compound & symmetry & case & method & remark & result & expt. \\
\hline
zirconium(IV) silicate & I4$_1$/amd & - & PBE & doubtful & mean electron effective mass 2.83 m_e & - \\
CoNi$_3$Si$_8$ & Pm$\bar{3}$m & - & PBEsol & - & highest zone-centre vibration of the computed cell 435.8 cm⁻¹ & - \\
calcite-type gallium orthoborate & - & - & PET-OMAD-S (machine-learned potential) & - & shear modulus (Hill average) 104.5 GPa; Young's modulus (Hill average) 266.4 GPa; elastic constant C11 429.4 GPa; elastic constant C12 156.1 GPa; elastic constant C13 95.45 GPa; elastic constant C33 280.1 GPa & - \\
SrPd$_5$ & P6/mmm & - & PBEsol & - & resistivity from phonons at 300 K (in the basal plane) 20.55 μΩ cm; resistivity from phonons at 300 K (along c) 15.97 μΩ cm; electron-phonon coupling constant λ 0.352; electrons' mean free path at 300 K 6.629 nm & - \\
c-boron nitride & - & - & PBEsol & - & shear modulus (Hill average) 388.3 GPa; Young's modulus (Hill average) 872.2 GPa; elastic constant C11 792.4 GPa; elastic constant C12 182.3 GPa; elastic constant C44 456.3 GPa; Poisson's ratio (Hill average) 0.123 & shear modulus = 410 GPa (zincblende, ceramic, resonance ultrasound spectroscopy with micromechanics correction), Young's modulus = 900 GPa (cubic, polycrystal, 298 K, binderless sintered, grain size 2-12 um), C11 = 820 GPa (cubic (c-BN)), C12 = 190 GPa, C44 = 480 GPa, Poisson's ratio = 0.12 (cubic, polycrystal, 298 K) \\
ZrNi$_2$Sn & Fm$\bar{3}$m & - & PBEsol & without LO-TO splitting & highest zone-center phonon frequency 194 cm-1 & - \\
B2 PdCu & Pm-3m & +2.4% biaxial strain in the (001) plane & PBEsol & - & phonon-limited resistivity at 300 K 5 μΩ cm & unstrained PdCu (Pm-3m): resistivity = 5.48 μΩ cm (polycrystal, 295 K, resistometry) \\
alpha-alane (aluminium hydride) & - & - & PBEsol & - & bulk modulus 40 GPa & bulk modulus = 40 GPa (synchrotron powder XRD under pressure) \\
CuAu-I GaAlAs$_2$ & - & - & PBEsol & - & volume 23 Å³/atom & - \\
antifluorite disodium selenide & - & -3% strain applied along the [001] axis & PBEsol & - & energy relative to the unstrained cell 2.998 meV/atom; uniaxial stress, positive in tension -1.167 GPa & - \\
Ta$_2$WCu & P4/mmm & - & PBEsol & - & phonon-limited resistivity at 300 K 28 μΩ cm & - \\
Li$_2$PdO$_2$ & Immm & - & PBEsol & - & longest distance from O to its first shell of neighbours 2.039 Å & - \\